Computed values

compound & space group & system & functional & remark & volume per atom [Å^3/atom] & measured \\
\hline
zinc-blende InP & F-43m, No. 216 & - & TPSS & - & 26.3 & volume = 25.41 Å³/atom (diffraction) \\
Rb3KTe2 & P-4m2 & - & r²SCAN & - & 50.7 & - \\
SnGe$_7$ & I-42m, No. 121 & - & WC & - & 24.3 & - \\
Tl$_2$PdO$_2$ & Cmc2$_1$, No. 36 & - & r²SCAN & - & 20.0 & - \\
ScBrCl$_2$ & P1, No. 1 & - & rVV10 & - & 27.4 & - \\
HfRuRhGa & F-43m, No. 216 & - & r²SCAN & - & 15.1 & - \\
SnS$_2$ & Fd-3m, No. 227 & - & MACE-MPA-0 (machine-learned potential) & - & 23.8 & - \\
In2Al3As2Sb3 & R3m & - & PET-OMat-S (machine-learned potential) & - & 29.9 & - \\
La2Al2S & R-3m & - & mBEEF & - & 25.6 & - \\
MgCd$_3$S$_2$Se$_2$ & R3m, No. 160 & - & HSEsol & - & 20.3 & - \\
antiperovskite Sr3SnO & Pm-3m & - & r2SCAN50+SOC & - & 26.8 & - \\
CaMg5P4 & P-3m1 & - & PET-OMat-S (machine-learned potential) & - & 20.7 & - \\
Cd2SnO4 & Pbam & - & r2SCAN+D3(BJ)-ATM & - & 12.6 & volume = 12.51 Å³/atom (diffraction) \\
DyWO4 & Cmmm & - & r²SCAN & - & 13.1 & - \\
Cd$_4$HgSeTe$_4$ & I-4, No. 82 & -1.2% uniaxial deformation along [110] & PET-MAD-S 1.6 (machine-learned potential) & - & 33.8 & - \\
Mo$_2$Al$_3$ & C2/m, No. 12 & - & HSE & - & 15.0 & - \\
CoPd$_2$In$_2$ & P3m1, No. 156 & - & r²SCAN & doubtful & 18.2 & - \\
Li$_3$Cl$_2$At & Imm2, No. 44 & under biaxial strain of -2.4% in the (001) plane & rev-vdW-DF2 & - & 24.6 & - \\
TiSe$_2$ & P6$_3$mc, No. 186 & under biaxial strain of -1.6% in the (0001) plane & HSE06+D3(BJ) & - & 20.1 & unstrained TiSe2 (P-3m1): volume = 21.60 Å³/atom (diffraction) \\
KBiSe$_2$ & R3m, No. 160 & at 1.5 GPa & GGA-PBEsol & - & 28.8 & KBiSe2 (R-3m) at ambient pressure: volume = 30.22 Å³/atom (298 K, diffraction) \\
In$_6$GaP$_2$As$_5$ & R3m, No. 160 & - & PET-OMAD-S (machine-learned potential) & - & 26.7 & - \\
Ti$_2$SiC & P4/mmm, No. 123 & - & r²SCAN & - & 13.3 & - \\
Ag$_2$GaAlO$_4$ & I-4, No. 82 & - & GAM & - & 14.1 & - \\
FrCsBaSrF$_6$ & F-43m, No. 216 & - & GGA-PBEsol & - & 23.3 & - \\
Ti2VC2Si & P63mc & - & rSCAN & - & 11.4 & - \\
NbMo7C4 & P3m1 & - & GGA-PBEsol & - & 12.4 & - \\
CsLiNiF$_6$ & P312, No. 149 & - & SOGGA & - & 16.0 & - \\
Li$_2$TlSbO$_4$ & I-42m, No. 121 & - & HSE & - & 14.5 & - \\
RbIrS2 & R-3m & - & TPSS & - & 25.4 & - \\
GeSiC2 & R3m & at 20 GPa & r2SCAN+rVV10 & - & 10.7 & - \\
GeB2ZrS3O3 & P1 & - & MACE-MPA-0 (machine-learned potential) & - & 17.4 & - \\
Ba$_3$SrO$_3$ & R3m, No. 160 & - & HSE & - & 30.2 & - \\